{"formula": "orthorhombic TiIr2", "sg": "No. 65", "xc": "rVV10", "remark": "doubtful: it includes the strain energy of another functional's geometry", "ΔHf [eV atom⁻¹]": -0.72}
{"formula": "monoclinic Ti4PAsBiSb", "sg": "No. 10", "xc": "SOGGA", "volume [Å³ per atom]": 18.5}
{"formula": "rhombohedral MgZn2In2O6", "sg": "No. 160", "case": "(11-20) biaxial strain, ε = -1%", "xc": "r2SCAN", "volume [Å³ per atom]": 12.6}
{"formula": "antiperovskite Cr3PtN", "xc": "OFR2", "remark": "not the ground state; doubtful", "theoretical VBM–CBM gap [eV]": 0.00}
{"formula": "orthorhombic Cr2Mn", "sg": "No. 63", "case": "(010) biaxial strain, ε = -0.8%", "xc": "r2SCAN", "longest Mn bond length in the first coordination shell [Å]": 2.798, "lattice strain Δd/d0 of the (010) planes [%]": 0.684}
{"formula": "tetragonal ScRhAu2", "sg": "No. 123", "case": "uniaxially strained by -3% along [110]", "xc": "r2SCAN", "electronic DOS in a window of about ±0.2 eV centered on the Fermi energy [states/eV per atom]": 0.117, "applied uniaxial stress (σ > 0 for tension) [GPa]": -5.811}
{"formula": "CuAg", "sg": "P-6m2", "xc": "EAM (force field)", "G_Hill [GPa]": 33.20, "E_Hill [GPa]": 90.75, "elastic tensor component C11 [GPa]": 160.8, "elastic tensor component C12 [GPa]": 100.9, "elastic tensor component C13 [GPa]": 80.23, "elastic tensor component C33 [GPa]": 175.6}
{"formula": "tetragonal Cs2FeGeTe4", "sg": "No. 121", "xc": "r2SCAN+rVV10", "remark": "doubtful", "average electron effective mass [m0]": 1.16}
{"formula": "orthorhombic CrC (chromium monocarbide)", "sg": "No. 63", "case": "lattice parameters set to CrB values", "xc": "r2SCAN", "theoretical VBM–CBM gap [eV]": 0.00}
{"formula": "HfNb3CN2", "sg": "Imm2", "xc": "r2SCAN+SOC", "electronic DOS in a window of about ±0.2 eV centered on the Fermi energy [states/eV per atom]": 0.421}
{"formula": "HfTa2N", "sg": "P4/nmm", "xc": "PBEsol", "remark": "without LO-TO splitting", "maximum zone-center phonon frequency (no LO-TO splitting) [1/cm]": 580}
{"formula": "V2Se3Te", "sg": "P-6m2", "case": "on the lattice of Mo2Se3Te", "xc": "LDA", "magnetic moment per atom [μB/atom]": 0.20}
{"formula": "tetragonal FePt2Ni", "sg": "No. 123", "case": "uniaxially strained by -0.75% along [001]", "xc": "LDA", "magnetic moment per atom [μB/atom]": 1.14}
{"formula": "CaLaCu", "sg": "Cmcm", "xc": "r2SCAN", "ΔHf [eV atom⁻¹]": -0.09}
{"formula": "cubic TaPtCuZn", "sg": "No. 216", "xc": "PBEsol", "electronic DOS in a window of about ±0.2 eV centered on the Fermi energy [states/eV per atom]": 0.332, "mean magnitude of the group velocity on the Fermi surface [10⁵ m/s]": 2.931, "G_Hill [GPa]": 26.92, "E_Hill [GPa]": 77.43, "elastic tensor component C11 [GPa]": 208.9, "elastic tensor component C12 [GPa]": 208.1}
{"formula": "tetragonal AlB4N5", "sg": "No. 82", "xc": "GFN1-xTB (tight binding)", "average electron effective mass [m0]": 1.96}
{"formula": "HfO2", "sg": "P42/nmc", "case": "+1.5% biaxial strain in the (110) plane", "xc": "HSE06", "theoretical Eg (direct) [eV]": 6.407, "observed": "unstrained HfO2 (monoclinic, P21/c): smallest direct gap 5.61 eV (powder, 300 K, diffuse reflectance)"}
{"formula": "triclinic Li2ScTlS2Se2", "sg": "No. 1", "case": "uniaxially strained by -2.25% along [010], zero transverse strain", "xc": "r2SCAN", "theoretical Eg (direct) [eV]": 2.179}
{"formula": "BaSiF", "sg": "R-3m", "xc": "vdW-DF3-opt2", "ΔHf [eV atom⁻¹]": -2.15}
{"formula": "orthorhombic K2Se (dipotassium selenide)", "sg": "No. 43", "xc": "PBEsol+D3", "theoretical VBM–CBM gap [eV]": 2.01}
{"formula": "SrPtGa3", "sg": "I4mm", "case": "at 5 GPa", "xc": "HSE06", "electronic DOS in a window of about ±0.2 eV centered on the Fermi energy [states/eV per atom]": 0.312}
{"formula": "Hf2Sn", "sg": "Cmmm", "xc": "PET-OMat-S (machine-learned potential)", "volume [Å³ per atom]": 21.8}
{"formula": "PdSn", "sg": "P63/mmc", "xc": "r2SCAN", "ΔHf [eV atom⁻¹]": -0.49}
{"formula": "cubic W2ZnO4", "sg": "No. 227", "case": "-2.25% biaxial (111) strain at constant perpendicular cell length", "xc": "r2SCAN", "softest optical mode frequency at q = 0 (negative if unstable) [1/cm]": -408.1}
{"formula": "trigonal InGa7Se6S2", "sg": "No. 156", "case": "1 GPa", "xc": "rVV10", "remark": "without LO-TO splitting", "maximum zone-center phonon frequency (no LO-TO splitting) [1/cm]": 309}
{"formula": "rhombohedral Li2SnI6", "sg": "No. 148", "xc": "HSE06+D3", "remark": "without LO-TO splitting", "maximum zone-center phonon frequency (no LO-TO splitting) [1/cm]": 240}
{"formula": "cubic IrPt7", "sg": "No. 225", "xc": "PBEsol", "ΔHf [eV atom⁻¹]": 0.04}
{"formula": "cubic LiHfIrGe", "sg": "No. 216", "case": "+3% shear, axes [001] and [110]", "xc": "r2SCAN", "softest optical mode frequency at q = 0 (negative if unstable) [1/cm]": 152.2, "average high-frequency dielectric constant": 15.55, "orientationally averaged refractive index in the long-wavelength limit": 3.943}
{"formula": "IrRh2Pt", "sg": "I4/mmm", "xc": "AM05", "ΔHf [eV atom⁻¹]": -0.02}
{"formula": "tetragonal KInS2", "sg": "No. 119", "xc": "PBEsol", "average electron effective mass [m0]": 0.23}
{"formula": "orthorhombic ordered Sn0.5Si0.5O2", "sg": "No. 17", "xc": "HSE06", "theoretical VBM–CBM gap [eV]": 4.76}
{"formula": "LaPd2Al", "sg": "Pmmn", "xc": "PET-OMat-S (machine-learned potential)", "volume [Å³ per atom]": 21.3}